DFT results

formula & symmetry & case & measured & method & remark & result \\
\hline
Zn$_2$MgF$_6$ & P$\bar{3}$1m & (10$\bar{1}$0) face, 13.3 Å film & - & vdW-DF3-opt2 & - & calculated lowest direct bandgap 4.500 eV \\
GaInYN$_3$ & P2$_1$ & - & - & DFT (PBEsol) & - & calculated lowest direct bandgap 1.723 eV \\
InGaSeTe & P63mc & sheet, 1 layer & - & HSE06+D3 & - & calculated lowest direct bandgap 2.486 eV \\
Ge$_3$As$_2$P & C2/m & sheet, 2 layers & - & r2SCAN+rVV10 & - & calculated lowest direct bandgap 1.351 eV \\
Al$_2$InNP$_2$ & I$\bar{4}$m2 & - & - & hybrid DFT (HSE06) & - & calculated lowest direct bandgap 1.049 eV; hole eff. mass (directional harmonic avg.) 0.289 m_0 \\
ZnCa$_2$O$_3$ & Cmc2$_1$ & (100) face, 11.2 Å film & - & HSE12s & - & calculated lowest direct bandgap 3.431 eV \\
12H-CdI$_2$ & P$\bar{3}$m1 & sheet, 2 layers & CdI2 (P63mc): smallest direct gap = 3.8 eV (at an unstated temperature, by optical reflectivity, on a single crystal) & HSEsol & - & calculated lowest direct bandgap 3.464 eV \\
SnLiBr$_3$ & R3c & (11$\bar{2}$0) face, 7.2 Å film & - & hybrid DFT (HSE06) & - & calculated lowest direct bandgap 3.818 eV \\
NaH$_2$I & P2$_1$/m & - & - & DFT (LDA) & - & calculated lowest direct bandgap 4.134 eV \\
GeI$_2$ & P6$_3$mc & sheet, 4 layers & bulk GeI2 (P-3m1): band gap = 2.59 eV (optical measurement) & HSEsol & - & calculated lowest direct bandgap 2.647 eV; hole eff. mass (directional harmonic avg.) 1.226 m_0 \\
InGa3N2As2 & P3m1 & (11-20) surface, 7.2 Å film & - & DFT (r2SCAN) & - & calculated lowest direct bandgap 0.819 eV \\
KN$_3$ & R$\bar{3}$m & (11$\bar{2}$0) face, 4.1 Å film & - & optB88-vdW & - & calculated lowest direct bandgap 4.532 eV \\
CaSn2Te3 & - & (001) film, about 13 Å thick ({110} on the underlying cubic axes), with Se for the outermost Te & - & HISS & - & calculated lowest direct bandgap 1.252 eV \\
MgCd2O3 & Cc & - & - & DFT (LDA) & - & calculated lowest direct bandgap 0.556 eV \\
Ba4SbBiO & I4mm & - & - & r2SCAN+D4 & - & calculated lowest direct bandgap 0.938 eV \\
GaCsBr$_4$ & Pnma & (100) face, 6.1 Å film & - & GW (G₀W₀@r2SCAN) & - & calculated lowest direct bandgap 7.930 eV \\
Fr2Se & Fm-3m & (110) surface, 8.9 Å film & - & HSEsol & - & calculated lowest direct bandgap 1.846 eV \\
SnSr$_2$ & Pnma & (001) face, 5.0 Å film & - & HSEsol & - & calculated lowest direct bandgap 0.265 eV \\
ordered YAs$_{0.5}$Sb$_{0.5}$ & - & (11-20) film, about 8 Å thick (on the ordered crystal's own axes) & - & hybrid DFT (HSE06) & doubtful & calculated lowest direct bandgap 0.706 eV \\
TaS2H & R3m & sheet, 1 layer & - & HSE06+D3 & - & calculated lowest direct bandgap 3.700 eV \\
ordered In$_{0.8}$Ga$_{0.2}$N & Imm2 & (100) face, 5.2 Å film & In0.8Ga0.2N (alloy, P63mc): band gap = 0.98 eV (film, 10 K, photoluminescence) & SOGGA & - & calculated lowest direct bandgap 0.650 eV \\
ZnLiKO$_2$ & C2/m & (100) face, 9.3 Å film & - & hybrid DFT (HSE06) & - & calculated lowest direct bandgap 2.814 eV \\
KGeF$_3$ & - & (100) film, about 14 Å thick (on the ordered crystal's own axes) & - & hybrid DFT (HSE06) & - & calculated lowest direct bandgap 4.508 eV \\
RhKCs$_2$Cl$_6$ & Fm$\bar{3}$m & (110) face, 7.4 Å film & - & SG4 & - & calculated lowest direct bandgap 1.641 eV \\
Mg$_2$SrO$_3$ & Immm & (010) face, 6.2 Å film & - & MVS & - & calculated lowest direct bandgap 3.023 eV \\
ZnBa$_3$N$_2$O & P4/mmm & (110) face, 5.7 Å film & - & hybrid DFT (HSE06) & - & calculated lowest direct bandgap 1.447 eV \\
YCuOSe & P4/nmm & - & optical gap = 2.58 eV (polycrystal, bulk) & HISS & - & calculated lowest direct bandgap 2.929 eV \\
La$_2$GeI$_2$ & P$\bar{3}$m1 & sheet, 1 layer & - & r2SCAN+rVV10 & - & calculated lowest direct bandgap 0.633 eV \\
SnZrCa$_2$S$_6$ & P2$_1$/c & (010) face, 10.5 Å film & - & PBE0@PBE & - & calculated lowest direct bandgap 2.581 eV \\
SiS2 & - & (010) film, about 12 Å thick, with Te for the outermost S & - & DFT (r2SCAN) & - & calculated lowest direct bandgap 2.120 eV \\
ordered Ga$_{0.75}$Al$_{0.25}$P$_{0.25}$Sb$_{0.75}$ & - & (11-20) film, about 8 Å thick (on the ordered crystal's own axes), with As for the outermost Sb & - & hybrid DFT (HSE06) & - & calculated lowest direct bandgap 1.932 eV \\
CuSrAs & - & (11-20) film, about 8 Å thick (on the ordered crystal's own axes), with P for the outermost As & - & TM & - & calculated lowest direct bandgap 0.256 eV \\